Simulation summary

KCdBiCl6 (space group P312, no. 149) by DFT (PBEsol) → electron effective mass 1.04 m_e
MnAl5 (space group P6322), (10-10) surface, 12.4 Å film by DFT (r2SCAN) (remark: doubtful) → density of states N(E) averaged over approximately E_F ± 0.2 eV 0.511 states/eV per atom
Hf4N3 (space group R3m, no. 160), H_N (site 2 of 3), 16.7% H doping by DFT (PBEsol) (remark: doubtful: the average over energy may be far from the value at the Fermi level itself, and can even change the other way) → density of states N(E) averaged over approximately E_F ± 0.4 eV 0.469 states/eV per atom
In2AuCoSb2 (space group R-3m, no. 166), (11-20) face, 8.9 Å thin film by TM → density of states N(E) averaged over approximately E_F ± 0.2 eV 0.562 states/eV per atom
BaZnGe (space group Cmcm) by SevenNet-0 (machine-learned potential) → cell volume per atom 28.4 Å3/atom; vs measured: BaZnGe (P63/mmc): volume = 27.68 Å³/atom (diffraction)
Ag4Al7 (space group C2/m, no. 12), (001) face, 6.6 Å thin film by BEEF-vdW → E_vac − E_F 4.30 eV
La4In3 (space group R-3, no. 148), (11-20) face, 14.6 Å thin film by HSEsol → density of states N(E) averaged over approximately E_F ± 0.2 eV 0.645 states/eV per atom
MgHfNi4 (space group F-43m), neutral H interstitial, 24-atom cell by DFT (r2SCAN) → largest host-atom relaxation distance 0.108 Å
Ir4Rh (space group R-3m), (10-11) surface, 7.0 Å film by hybrid DFT (HSE06) → density of states N(E) averaged over approximately E_F ± 0.2 eV 0.845 states/eV per atom
Ga2AlPAs2 (space group P3m1, no. 156), neutral V_As (site 3 of 4), pure-element reservoirs, 48-atom supercell by PET-OMat-S (machine-learned potential) → E_f 3.59 eV
Pd2GeO6, sheet by HISS → theoretical largest energy gap near the Fermi level 4.277 eV, theoretical occupied-unoccupied gap 4.277 eV
ordered Zr0.75Ti0.25As (space group P3m1, no. 156), (11-20) face, 7.5 Å thin film by DFT (r2SCAN) → specific surface energy 1.47 J/m^2
Rh4Co (space group C2/m, no. 12) by r2SCAN-L → density of states N(E) averaged over approximately E_F ± 0.2 eV 1.300 states/eV per atom, spin polarization around the Fermi energy -5.44 %, largest atomic spin magnetic moment 1.758 Bohr magnetons
Zr3Ti3Ge2Si (space group P31m, no. 157), As_Ge, on 1 of 12 sublattice sites by hybrid DFT (HSE06) → density of states N(E) averaged over approximately E_F ± 0.4 eV 0.441 states/eV per atom
Ba2OHI (space group C2/m, no. 12) by DFT (PBEsol) → hole effective mass (harmonic mean over directions) 2.016 m_e, G_Hill 13.61 GPa, isotropic Young's modulus in the Voigt–Reuss–Hill (VRH) scheme 35.21 GPa, Poisson's ratio (Voigt–Reuss–Hill average) 0.293, v_L (polycrystal) 3.032 km s⁻¹
SrNiTeO6 (space group P312), neutral H interstitial, 27-atom cell by DFT (r2SCAN) → total spin moment per cell 1 Bohr magnetons, largest atomic spin magnetic moment 0.850 Bohr magnetons
WMoSTe3 (space group Cm), Sb substituting for Te (site 1 of 3), 1 in 12 by HSEsol (remark: doubtful) → theoretical largest energy gap near the Fermi level 0.493 eV, total spin moment per cell 0.250 Bohr magnetons, largest atomic spin magnetic moment 0.091 Bohr magnetons
Ag2PdF4, (010) film, about 9 Å thick (on the ordered crystal's own axes), with Br for the outermost F by HSEsol → theoretical bandgap energy 2.64 eV
ordered Zr0.5Ti0.5Pd (space group P4/mmm, no. 123), (110) face, 10.8 Å thin film by SevenNet-l3i5 (machine-learned potential) → specific surface energy 1.09 J/m^2
Sc4SeS3 (space group Pm-3m), neutral S vacancy, 32-atom cell, from the pure elements by SevenNet-l3i5 (machine-learned potential) → E_f 4.32 eV
LiAuC2 (space group P-6m2, no. 187), (11-20) face, 13.1 Å thin film by DFT (r2SCAN) → valence band maximum below the vacuum level 6.03 eV
Mg4MnNi7 (space group Cmm2, no. 35), two dopants in close proximity by hybrid DFT (HSE06) → density of states N(E) averaged over approximately E_F ± 0.4 eV 0.318 states/eV per atom, largest atomic spin magnetic moment 3.889 Bohr magnetons
NiSn4 (space group P4/nbm, no. 125), (100) face, 12.5 Å thin film by DFT (PBEsol) → density of states N(E) averaged over approximately E_F ± 0.2 eV 0.544 states/eV per atom
UCu2P2O10 (space group C2/m, no. 12) by PBEsol+U (remark: doubtful) → theoretical largest energy gap near the Fermi level 1.686 eV
TiSn3S6Se2 (space group P-3m1) by HSE06+D3(BJ) → theoretical largest energy gap near the Fermi level 1.171 eV, theoretical occupied-unoccupied gap 1.171 eV
CuRhF6 (space group P-31c) by HISS → theoretical largest energy gap near the Fermi level 1.774 eV, theoretical occupied-unoccupied gap 1.774 eV, largest atomic spin magnetic moment 1.282 Bohr magnetons
InGa4P2As3 (space group I-4m2, no. 119) by DFT (PBEsol) → min. optical phonon freq. at Γ (imag. as negative) 57.10 1/cm
La2SbTe3 (space group P4/nmm, no. 129), (100) face, 8.8 Å thin film by DFT (r2SCAN) → theoretical smallest direct gap 0.392 eV
Sn3Se4 (space group R-3m), neutral Sn vacancy (site 1 of 2), 28-atom cell, Se-rich by SevenNet-0 (machine-learned potential) (remark: doubtful: it includes the strain energy of another functional's geometry) → E_f -0.09 eV
CaCo2P2 (space group P3221, no. 154), As_P, 5.56% As doping by DFT (PBEsol) → theoretical occupied-unoccupied gap 0.033 eV
Y3NiIn5 (space group P31m, no. 157), neutral V_In (12-fold site), 27-atom supercell by r2SCAN+rVV10 → density of states N(E) averaged over approximately E_F ± 0.4 eV 0.405 states/eV per atom
cubic perovskite SrFeO3 (space group Pm-3m, no. 221) by DFT (r2SCAN) → density of states N(E) averaged over approximately E_F ± 0.4 eV 0.176 states/eV per atom, spin polarization around the Fermi energy 11.57 %, largest atomic spin magnetic moment 3.291 Bohr magnetons; vs measured: ordered moment = 2.7 μB (cubic perovskite, for Fe, 77 K, stoichiometric, helical order)